Simulation summary

- hafnium niobium nitride Hf2NbN3 in Immm, orthorhombic, (001) surface plane, 19.0 Å film: PBEsol surface energy 3.0 J/m2
- ZrSeF2 in P4/mmm, tetragonal, Ti at the Zr position, 1 in 8: PBE substitution energy 1.3 eV
- rock-salt TiC (001) in Fm-3m, cubic, 10.7 Å film: MEAM (force field) surface energy 3.0 J/m2 [measured: TiC (Fm-3m): mean surface energy 1.19 J/m² (face)]
- LiNiP2O7 in C2, monoclinic: WC density of states within about 0.4 eV of the Fermi level 0.347 states/eV per atom, spin polarisation near the Fermi level -3.15 %, largest spin moment on one atom 0.945 μB
- Y-Fe-Cu compound Y3FeCu in P63/m, hexagonal: PBE magnetic moment 0.0 μB/atom
- BiSbSTe2 in R3m, rhombohedral, two-dimensional (2D) nanosheet, 1 layer: PBEsol+D3(BJ) (remark: doubtful) ionization potential 4.8 eV
- fergusonite YNbO4 in C2/c: MACE-MPA-0+D3(BJ) (machine-learned potential) volume 13 Å³/atom [measured: volume 12.36 Å³/atom (diffraction)]
- Cd5S3Se2 (11-20) in R3m, rhombohedral, 6.4 Å film: PBE ionization potential 5.8 eV
- lutetium scandium nitride LuSc2N3 in P-3m1, trigonal: MACE-MPA-0 (machine-learned potential) shear modulus (Hill average) 160.2 GPa, Young's modulus (Hill average) 377.8 GPa, elastic constant C11 407.9 GPa, elastic constant C12 88.43 GPa, elastic constant C13 85.48 GPa, elastic constant C33 429.4 GPa
- TeSe (110) in P4/mmm, tetragonal, 11.6 Å film: PBE+D4 work function 4.6 eV
- SrAl4 in I4/mmm: PBEsol lattice constant a 4.417 Å, lattice constant c 11.20 Å [measured: a = 4.461, c = 11.209 Å]
- ZnGeBr6 in R3, rhombohedral, two-dimensional (2D) nanosheet, 2 layers: revPBE+D3 (remark: doubtful: the reference from which the result counts may be unsound) ionization potential 6.9 eV
- wurtzite CdTe (10-10), 8.1 Å film: PET-OMAD-S+D3(BJ) (machine-learned potential) surface energy 0.4 J/m2
- Mg4Zn4Te5Se3 in Pm, monoclinic: GLLB-SC electron effective mass 0.16 m_e
- Zn2STe in P3m1, trigonal, neutral Te vacancy (site 3 of 3), 36-atom cell: PBEsol mean outward shift of the defect site's first shell of neighbours -0.398 Å, largest shift of a host atom 0.667 Å
- Be6TeS5 in Cm, monoclinic: PBEsol shear modulus (Hill average) 60.05 GPa, Young's modulus (Hill average) 146.7 GPa, highest zone-centre vibration of the computed cell 599.7 cm⁻¹, energy of mixing from BeS and BeTe in the F-43m structure 50.35 meV/atom, Poisson's ratio (Hill average) 0.222, longitudinal speed of sound in a polycrystal 7.383 km/s